Computed values

SnGe11 (space group C222), neutral Ge vacancy (site 1 of 5), 24-atom cell, Sn-rich
functional: HSE06
remark: doubtful: it includes the strain energy of another functional's geometry
ΔE_f: 2.90 eV

B5P2AsSb2 (space group R3m)
functional: HSE06
calculated maximum bandgap in the neighbourhood of the Fermi energy: 0.998 eV
calculated occupied-unoccupied gap: 0.998 eV

Fe2CoNi3 (space group P-3m1)
functional: MEAM (force field)
cell volume per atom: 11.3 Å3/atom

Ru3AuAl4 (space group Pmmm), Ge substituting for Al (next to 6 Al and 8 Ru), 1 in 16
functional: r2SCAN-L
remark: doubtful: it includes the strain energy of another functional's geometry
energy of substitution: 1.19 eV

UNi4Sn (space group F-43m), neutral point defect v_{Sn}, calculated in a cell of 24 atoms
functional: PBEsol
average nearest-neighbor outward relaxation at the defect site: -0.086 angstrom
greatest distance moved by any host atom: 0.372 angstrom

Gd2O3 (space group Ia-3), point defect Mo_{Gd} (site 2 of 2), 1 in every 16 substituted
functional: HSE06
energy of substitution: 5.74 eV

InLaSe3 (space group P21/m)
functional: PBEsol
hole effective mass (harmonic mean over directions): 0.579 mₑ

CaSc2O4 (space group I41/amd)
functional: HSE06
lattice parameter along the a axis: 6.422 angstrom
cell parameter along the c axis: 9.088 angstrom

ordered BaMg2In0.5Ga1.5 (space group P-4m2), point defect Cd_{Mg} (site 2 of 3), 1 in every 16 substituted
functional: HSE06
remark: doubtful: it includes the strain energy of another functional's geometry
energy of substitution: -0.13 eV

Sr3Ga3Ge2TaO14 (space group P321), neutral point defect v_{Ge}, calculated in a cell of 46 atoms
functional: r2SCAN
average nearest-neighbor outward relaxation at the defect site: -0.367 angstrom
greatest distance moved by any host atom: 1.593 angstrom

ordered Sn0.375Si0.125Ge0.5 (space group Amm2), neutral point defect v_{Ge} (site 3 of 3), 32 atoms per supercell, pure elements as reference
functional: PBEsol
ΔE_f: 1.40 eV

Mg14AgIn (space group P4/mmm)
functional: HSE12
D(E) averaged from about 0.4 eV below to about 0.4 eV above E_F: 0.355 states/eV per atom

ordered W0.5Mo0.5S1.5Se0.5, nanosheet
functional: LDA
remark: doubtful
CBM depth below vacuum: 4.16 eV

MoCo5 (space group P-62m), (10-10) surface, 3.8 Å film
functional: r2SCAN
D(E) averaged from about 0.2 eV below to about 0.2 eV above E_F: 1.015 states/eV per atom
DOS spin polarization near E_F: -26.94 %
largest on-site spin moment: 2.079 μ_B

Pt4AgTe8 (space group I-4m2), P substituting for Te (4-fold site), 1 in 16
functional: vdW-DF-C09
remark: doubtful: it includes the strain energy of another functional's geometry
energy of substitution: -0.07 eV

Sc3Hf5N8 (space group R-3m), neutral point defect v_{Hf} (site 2 of 3), calculated in a cell of 32 atoms
functional: r2SCAN
D(E) averaged from about 0.4 eV below to about 0.4 eV above E_F: 0.197 states/eV per atom

Fe2B (space group I4/mcm)
functional: v2-sregTM
D(E) averaged from about 0.4 eV below to about 0.4 eV above E_F: 0.665 states/eV per atom
DOS spin polarization near E_F: -17.15 %
largest on-site spin moment: 1.984 μ_B
experiment: ordered moment 1.9 μB (tetragonal CuAl2-type, for Fe)

LiScPdGe (space group F-43m), point defect Lu_{Sc}, with 25% lutetium
functional: CAM-B3LYP
remark: doubtful: differences from other cells or methods may come from unequal k-meshes, smearings or other settings
calculated maximum bandgap in the neighbourhood of the Fermi energy: 2.841 eV
calculated occupied-unoccupied gap: 2.841 eV

Ca2Pt7ZnP3 (space group I-4m2), neutral point defect v_{Pt} (site 1 of 4), calculated in a cell of 26 atoms
functional: PBEsol
D(E) averaged from about 0.4 eV below to about 0.4 eV above E_F: 0.352 states/eV per atom

Fr2NbF6 (space group P-3m1), neutral point defect Fr_{i}, 27 atoms per supercell, pure elements as reference
functional: PBEsol
ΔE_f: 2.53 eV

Ca2Pd2Au3(001) slab (space group C2/m), 12.8 Å thick film
functional: vdW-DF3-opt1
remark: doubtful: it includes the strain energy of another functional's geometry
surface formation energy: 1.28 J/m²

IrPTe(010) slab (space group Pmn21), 19.6 Å thick film
functional: SevenNet-l3i5 (machine-learned potential)
surface formation energy: 0.98 J/m²

Zn2Ga (space group I4/mmm), point defect Cd_{Ga}, 1 in every 9 substituted
functional: r2SCAN
lattice parameter along the a axis: 3.600 angstrom
cell parameter along the c axis: 7.466 angstrom
average distance from the dopant site to its 10 nearest neighbors: 2.806 angstrom
volumetric strain based on volume per atom: 0.867 %

CaMgSn6 (space group P4/mmm), neutral point defect Ca_{Mg}, calculated in a cell of 32 atoms
functional: PBEsol
D(E) averaged from about 0.4 eV below to about 0.4 eV above E_F: 0.444 states/eV per atom

BaRu2O8 (space group C2/m)
functional: r2SCAN
lattice parameter along the a axis: 10.79 angstrom
length of lattice vector b: 5.321 angstrom
cell parameter along the c axis: 6.746 angstrom
ρ: 4.309 g/cm^3
average nearest-neighbour interatomic distance: 1.816 angstrom
angle β between the conventional lattice vectors a and c: 111.6 deg

Pd6CuGa (space group P4/mmm), neutral point defect v_{Pd} (site 1 of 2), 32 atoms per supercell, pure elements as reference
functional: HSE06
remark: doubtful: it includes the strain energy of another functional's geometry
ΔE_f: 1.12 eV

BaRhPtIn2(100) slab (space group P4/nmm), 9.3 Å thick film
functional: PBEsol
calculated band gap E_g: 0.00 eV

Ga2SeTe2(010) slab (space group Cc), 10.5 Å thick film
functional: PBEsol
ionization energy: 5.06 eV

Ca2MgAu3Al4 (space group C222), point defect In_{Al} (site 1 of 3), 1 in every 12 substituted
functional: HSE06
energy of substitution: 0.45 eV

TaCl4 (space group C2/m), neutral Cl vacancy (site 1 of 3), 40-atom cell
functional: GW (G₀W₀@HSE06)
calculated occupied-unoccupied gap: 2.135 eV

HfZnGa2 (space group P4/mmm)
functional: PBEsol
D(E) averaged from about 0.4 eV below to about 0.4 eV above E_F: 0.266 states/eV per atom

Co3NiMn4 (space group Im-3m)
functional: PET-OMat-S (machine-learned potential)
transverse wave speed c_T in a polycrystalline solid: 3.282 km/s
Debye temperature from elastic wave velocities: 477.3 K